DFT results

Calculations on HfTa2Mo (P4/mmm) with DFT-PBEsol (remark: without LO-TO splitting) yield a highest phonon wavenumber at q = 0 (without LO–TO splitting) of 206 cm⁻¹.
With AM05, we obtain for RbTlS (R3m, no. 160) a one-third of the trace of the high-frequency dielectric tensor of 5.463 and a n_avg (long-wavelength limit, mean over directions) of 2.337.
With MACE-MPA-0 (machine-learned potential), we obtain for full-Heusler TiCo2Ge (in the unit cell of TiCo2Si) (remark: without LO-TO splitting) a highest phonon wavenumber at q = 0 (without LO–TO splitting) of 275 cm⁻¹.
With r²SCAN+D3(BJ), we obtain for Sb2S (P4/nmm) a lowest q = 0 optical phonon frequency ν_opt (minus sign if imaginary) of -33.80 cm⁻¹.
With DFT-r2SCAN, we obtain for Pb5SSe3Te (I4mm) (-2.25% uniaxial strain along [001], other dimensions held) (remark: without LO-TO splitting) a highest phonon wavenumber at q = 0 (without LO–TO splitting) of 198 cm⁻¹.
Calculations on BeZnSeTe (P3m1, no. 156) with GLLB-SC yield a hole effective mass (harmonic mean over directions) of 0.362 m0.
With DFT-r2SCAN, we obtain for V4AuCuC2 (P-6m2, no. 187) a formation energy from the elements of -0.38 eV atom⁻¹.
With DFT-r2SCAN, we obtain for TiPtNi2 (Cmcm, no. 63) an atomic volume of 12.7 Å3/atom.
Calculations on EuMn2As2 (P-3m1, no. 164) with HSE12s (remark: not the ground state; doubtful) yield an atomic volume of 24.6 Å3/atom.
With DFT-HSE06, we obtain for LaY2O4I (P4/mmm) (remark: doubtful) a hole effective mass (harmonic mean over directions) of 1.420 m0.
Calculations on Ti3S (R-3c, no. 167) with vdW-DF2 yield a DOS near E_F (about ±0.2 eV) of 1.283 states/eV per atom.
With HSE12s, we obtain for HfIr (P4/mmm, no. 123) (in the unit cell of NbIr) a lowest q = 0 optical phonon frequency ν_opt (minus sign if imaginary) of 139.1 cm⁻¹.
With DFT-HSE06, we obtain for Y6C3Se2S (C2/m, no. 12) (under 4.5 GPa pressure) (remark: without LO-TO splitting) a highest phonon wavenumber at q = 0 (without LO–TO splitting) of 485 cm⁻¹.
With HSEsol, we obtain for Nb2Ru (I4/mmm, no. 139) (remark: without LO-TO splitting) a highest phonon wavenumber at q = 0 (without LO–TO splitting) of 282 cm⁻¹.
Calculations on NaAlSnTeSe3 (P1, no. 1) with DFT-r2SCAN yield a formation energy from the elements of -0.79 eV atom⁻¹.
Calculations on NbTi3C4 (Cmmm) with DFT-HSE06 yield an atomic volume of 10.2 Å3/atom.
Calculations on Ti2CoS3 (P6322, no. 182) with PBEsol+SOC (remark: not the ground state; doubtful: it includes the strain energy of another functional's geometry) yield an alloy formation enthalpy from the P63/mmc parent compounds TiS and CoS of 138.0 meV/atom.
Calculations on V2Sn (I4/mmm, no. 139) ((100)-plane biaxial strain: +2%) with PBEsol+DMFT yield a theoretical E_g of 0.00 eV.
With DFT-r2SCAN, we obtain for MoPt3 (P63/mmc, no. 194) a lowest q = 0 optical phonon frequency ν_opt (minus sign if imaginary) of 70.97 cm⁻¹.
Calculations on cadmium telluride (P63/mmc, no. 194) with PET-MAD-S 1.6 (machine-learned potential) yield an atomic volume of 28.6 Å3/atom. As measured, CdTe (F-43m) has a volume of 34.01 Å³/atom (diffraction).
Calculations on MgZn2Sb2 (P-3m1, no. 164) with DFT-PBEsol yield a DOS near E_F (about ±0.2 eV) of 0.186 states/eV per atom.
Calculations on LiScC (F-43m, no. 216) with DFT (LDA) yield a CBM effective mass of 0.79 m0.
Calculations on Fe2CoGe (P4/mmm, no. 123) ((100) in-plane biaxial strain of +1%, no out-of-plane cell relaxation) with HISS yield a theoretical E_g of 0.00 eV.
Calculations on Ba4SeTe3 (Cmmm, no. 65) with PET-MAD-S 1.6 (machine-learned potential) yield an atomic volume of 41.8 Å3/atom.